KCo(HCO2)3 (C2/c): calculated and measured properties

Volume
- expt.: 11.83 Å³/atom (293 K, diffraction)
- calculated, r2SCAN+U: 11.72 Å³/atom